Calculations on triclinic InHSe (space group P-1) with rev-vdW-DF2 yield a G_VRH of 7.91 GPa, a VRH Young's modulus of 19.24 GPa and an isotropic Poisson ratio (VRH) of 0.216.

Calculations on cubic germanium(II) telluride (space group Fm-3m) (under 2 GPa pressure) with rev-vdW-DF2 yield a G_VRH of 45.97 GPa, a VRH Young's modulus of 109.5 GPa, an elastic modulus C11 of 181.8 GPa, an elastic modulus C12 of -2.34 GPa and an elastic modulus C44 of 27.73 GPa. Experiment gives GeTe (R3m) at ambient pressure a shear modulus of 20 GPa (resonant ultrasound spectroscopy at room temperature) and a Young's modulus of 50.9 GPa (resonant ultrasound spectroscopy at room temperature).

With PET-OMat-S (machine-learned potential), we obtain for rock-salt neptunium monosulfide a G_VRH of 44.00 GPa, a VRH Young's modulus of 112.4 GPa, an elastic modulus C11 of 230.4 GPa, an elastic modulus C12 of 11.25 GPa, an elastic modulus C44 of 21.29 GPa and an isotropic Poisson ratio (VRH) of 0.278.

With MACE-MPA-0 (machine-learned potential), we obtain for tetragonal V3MoC4 (space group P4/mmm) a G_VRH of 177.9 GPa, a VRH Young's modulus of 452.2 GPa, an elastic modulus C11 of 580.4 GPa, an elastic modulus C12 of 276.6 GPa, an elastic modulus C13 of 152.8 GPa and an elastic modulus C33 of 639.4 GPa.

Calculations on tetragonal Mg4SSe2Te (space group I-42m) with PET-OMat-S (machine-learned potential) yield a G_VRH of 15.10 GPa, a VRH Young's modulus of 40.79 GPa, an elastic modulus C11 of 58.24 GPa, an elastic modulus C12 of 40.38 GPa, an elastic modulus C13 of 39.47 GPa and an elastic modulus C33 of 55.49 GPa.

Calculations on cubic titanium(IV) oxide (space group Fd-3m) with BEEF-vdW yield a G_VRH of 16.73 GPa, a VRH Young's modulus of 47.20 GPa, an isotropic Poisson ratio (VRH) of 0.411, a longitudinal wave velocity of the polycrystalline aggregate of 7.885 km s⁻¹ and an isotropic aggregate VS of 3.070 km s⁻¹. As measured, TiO2 (phase not stated) has a shear modulus of 113 GPa (polycrystal, 298 K). As measured, TiO2 (rutile, P42/mnm) has a Young's modulus of 277 GPa, a Poisson's ratio of 0.278, a longitudinal speed of sound of 9.21 km/s and a transverse speed of sound of 5.138 km/s (single crystal, 298 K, Hill average from single-crystal constants, ultrasonic pulse).

Calculations on orthorhombic NbVN2 (space group Fdd2) with PET-OMat-S (machine-learned potential) yield a G_VRH of 219.6 GPa, a VRH Young's modulus of 536.8 GPa, a highest zone-center phonon frequency of the computed cell of 707.8 1/cm, an energy relative to the ordered Imm2 structure of 7.302 meV atom⁻¹, an isotropic Poisson ratio (VRH) of 0.222 and a longitudinal wave velocity of the polycrystalline aggregate of 9.255 km s⁻¹.

With SevenNet-l3i5 (machine-learned potential), we obtain for tetragonal Sr2Pd3ZnGe4 (space group P-4m2) a G_VRH of 17.27 GPa, a VRH Young's modulus of 48.11 GPa, an elastic modulus C11 of 96.21 GPa, an elastic modulus C12 of 51.99 GPa, an elastic modulus C13 of 72.01 GPa and an elastic modulus C33 of 101.1 GPa.

With PET-OMAD-S (machine-learned potential), we obtain for monoclinic oxovanadium(V) phosphate (space group C2/c) a G_VRH of 49.71 GPa, a VRH Young's modulus of 122.5 GPa, an energy per atom referenced to the P4/nmm structure of 40.29 meV atom⁻¹, an isotropic Poisson ratio (VRH) of 0.232, a longitudinal wave velocity of the polycrystalline aggregate of 6.543 km s⁻¹ and an isotropic aggregate VS of 3.863 km s⁻¹.

With PET-OMat-S (machine-learned potential), we obtain for cubic InTi4NiSe8 (space group F-43m) a G_VRH of 23.57 GPa, a VRH Young's modulus of 63.95 GPa, an elastic modulus C11 of 106.7 GPa, an elastic modulus C12 of 57.93 GPa, an elastic modulus C44 of 23.04 GPa and an isotropic Poisson ratio (VRH) of 0.356.

With MACE-MPA-0 (machine-learned potential), we obtain for rhombohedral Cd5Mg2Te7 (space group R3m) a G_VRH of 11.78 GPa, a VRH Young's modulus of 31.54 GPa, an elastic modulus C11 of 52.34 GPa, an elastic modulus C12 of 24.84 GPa, an elastic modulus C13 of 20.95 GPa and an elastic modulus C33 of 55.51 GPa.

With PET-OMAD-S (machine-learned potential), we obtain for Ga7P2As4Sb (space group R3m) a G_VRH of 36.38 GPa, a VRH Young's modulus of 91.90 GPa, an elastic modulus C11 of 119.1 GPa, an elastic modulus C12 of 40.11 GPa, an elastic modulus C13 of 33.31 GPa and an elastic modulus C33 of 130.2 GPa.